First-principles data

r2SCAN gives WRb2ClI2Br3 (Fmm2) (uniaxial [100] strain of +0.5%) a lattice parameter a of 10.96 angstrom, a cell parameter along the b axis of 11.05 angstrom, a c of 10.42 angstrom, a D_calc of 4.648 g cm⁻³, an average nearest-neighbor distance of 2.818 angstrom and a minimum first-shell distance around Rb of 3.776 angstrom.
r2SCAN gives VNb6 (R-3) (ε_biax = +0.75% in the (0001) plane) a lattice parameter a of 12.29 angstrom, a c of 2.799 angstrom, a D_calc of 8.281 g cm⁻³, an average nearest-neighbor distance of 2.795 angstrom, a minimum first-shell distance around Nb of 2.795 angstrom and a longest Nb–neighbour distance in the first coordination sphere of 3.329 angstrom.
PBEsol predicts that Mo7Mn (P4/mmm) has a lattice parameter a of 4.381 angstrom, a c of 6.174 angstrom, a D_calc of 10.18 g cm⁻³, an average nearest-neighbor distance of 2.677 angstrom, a minimum first-shell distance around Mn of 2.674 angstrom and a longest Mn–neighbour distance in the first coordination sphere of 2.674 angstrom.
PBEsol predicts that InB3N3P (Amm2) has a lattice parameter a of 2.596 angstrom, a cell parameter along the b axis of 7.764 angstrom, a c of 11.27 angstrom, a D_calc of 3.220 g cm⁻³, an average nearest-neighbor distance of 1.567 angstrom and a minimum first-shell distance around In of 2.226 angstrom.
r2SCAN predicts that Y2C3 (I-43d) has a lattice parameter a of 8.243 angstrom, a D_calc of 5.072 g cm⁻³, an average nearest-neighbor distance of 1.803 angstrom, a minimum first-shell distance around C of 1.332 angstrom and a longest C–neighbour distance in the first coordination sphere of 1.332 angstrom. In experiments on it, a = 8.214 Å (Pu2C3 type, cubic) and the density is 5.09 g/cm³ (Pu2C3 type, X-ray density; prepared at 70 kbar, 1300 C, X-ray diffraction).
r2SCAN+D3(BJ) gives C26H12Br4FeO2S12 (C2/c) (ε_biax = -1% in the (001) plane) a lattice parameter a of 39.17 angstrom, a cell parameter along the b axis of 6.841 angstrom, a c of 13.12 angstrom, a D_calc of 2.177 g cm⁻³, an average nearest-neighbor distance of 1.402 angstrom and a minimum first-shell distance around H of 1.079 angstrom. Experiment gives C26H12Br4FeO2S12 (C2/c) a = 39.69, b = 7.01, c = 13.14 Å (296.1 K, X-ray diffraction, on the paper's own axes).
r2SCAN predicts that GaAlPd5Mg (I4mm) has a lattice parameter a of 4.093 angstrom, a c of 14.12 angstrom, a D_calc of 9.169 g cm⁻³ and an average nearest-neighbor distance of 2.631 angstrom.
r2SCAN predicts that Sr4In3AuN4 (I4mm) (-1.5% biaxial strain in the (001) plane) has a lattice parameter a of 5.293 angstrom, a c of 16.88 angstrom, a D_calc of 6.656 g cm⁻³, an average nearest-neighbor distance of 2.258 angstrom, a minimum first-shell distance around Au of 2.115 angstrom and a longest Au–neighbour distance in the first coordination sphere of 2.115 angstrom.
r2SCAN predicts that V2CaO6 (C2/m) (ε_biax = +1.2% in the (001) plane) has a lattice parameter a of 10.24 angstrom, a cell parameter along the b axis of 3.686 angstrom, a c of 7.079 angstrom, a D_calc of 3.046 g cm⁻³, an average nearest-neighbor distance of 1.784 angstrom and a minimum first-shell distance around V of 1.632 angstrom. In the lab, V2CaO6 (C2/m) shows a = 10.063, b = 3.674, c = 7.04 Å (powder, synchrotron X-ray diffraction, on the paper's own axes).
r2SCAN predicts that InCu2BS4 (I-4) has a lattice parameter a of 5.220 angstrom, a c of 10.25 angstrom, a D_calc of 4.529 g cm⁻³ and an average nearest-neighbor distance of 2.106 angstrom.
r2SCAN gives MoCo3SiGe3 (P1) a lattice parameter a of 4.668 angstrom, a cell parameter along the b axis of 4.687 angstrom, a c of 4.696 angstrom, a D_calc of 8.384 g cm⁻³, an average nearest-neighbor distance of 2.352 angstrom and a minimum first-shell distance around Mo of 2.441 angstrom.
r2SCAN gives Cd3Mg2SeSTe3 (C2221) a lattice parameter a of 6.324 angstrom, a cell parameter along the b axis of 31.18 angstrom, a c of 6.324 angstrom, a D_calc of 4.685 g cm⁻³ and an average nearest-neighbor distance of 2.689 angstrom.